crystal, symmetry, system, experiment, functional, remark, valence band maximum below the vacuum level [eV]
IrLa₂MgO₆(010) surface, P2₁/c, film thickness 11.2 Å, -, r²SCAN, -, 4.50
Al₂In₃P₃Sb₂(010) surface, Cm, film thickness 8.4 Å, -, HSE, -, 5.56
SnO2, Pnma, "(100) surface, 9.2 Å film", "SnO2 (rutile, P42/mnm): ionisation energy 8.5 eV", GGA-PBEsol, -, 7.05
HgRbSbSe₃(001) surface, P2₁/c, film thickness 8.4 Å, -, HSE, -, 4.89
TlBeBr₃(001) surface, C2/m, film thickness 5.4 Å, -, DFT-LDA, -, 6.64
germanium phosphide, R3m, "2D sheet, number of layers: 2", -, rVV10, doubtful, 5.28
BiCaO₃(010) surface, P2₁/c, film thickness 12.0 Å, -, r²SCAN, -, 5.65
RhCsSe₂(112̄0) surface, P3̄m1, film thickness 9.7 Å, -, GGA-PBEsol, -, 3.05
Ga₂Ca₃O₆(101) surface, I4/mmm, film thickness 11.1 Å, -, HSE12, -, 6.42
CaBaC₂O₆(010) surface, P2₁/m, film thickness 7.8 Å, -, HSE, -, 6.90
PbSbO₂I, -, "(110)-oriented film, with a thickness of about 11 Å, orientation given in the ordered crystal's own axes", -, rMS-RPBEl, -, 5.77
bismuth selenide(0001) surface, R3̄c, film thickness 6.5 Å, -, DFT-LDA, -, 5.18
Ca₂SrTe₃(010) surface, Immm, film thickness 16.1 Å, -, r²SCAN+D3(BJ)-ATM, -, 4.78
TlHgCl, -, "(100)-oriented film, ~9 Å thick, indexed on the ordered crystal's axes, outermost Cl replaced by I", -, r²SCAN, -, 5.41
Sn₂OFBr(110) surface, Cmme, film thickness 5.1 Å, -, DFT-LDA, -, 5.43
SnMg₂SiP₄(100) surface, I4̄, film thickness 8.7 Å, -, GGA-PBEsol, -, 4.94
Ga₂TeS, P6₃mc, "2D sheet, number of layers: 4", -, r²SCAN+D3(BJ), doubtful, 3.75
ZnAcPO(100) surface, P4/nmm, film thickness 14.3 Å, -, r²SCAN, -, 3.83
La2ScTiO6, P21/c, "(010) surface, 8.5 Å film", -, r²SCAN, -, 2.87
Mo₂Se₃Te, C2/m, "2D sheet, number of layers: 2", -, vdW-DF-cx, -, 4.78
sodium antimony disulfide, -, "(001)-oriented film, ~11 Å thick", -, optB88-vdW, -, 4.71
Zn₂Hg₃Te₅(100) surface, Imm2, film thickness 4.5 Å, -, r²SCAN, -, 5.36
SrCF(010) surface, C2/m, film thickness 6.1 Å, -, vdW-DF3-opt1, -, 4.55
ThCs₂Cl₆(111) surface, Fm3̄m, film thickness 18.5 Å, -, HSE, -, 8.03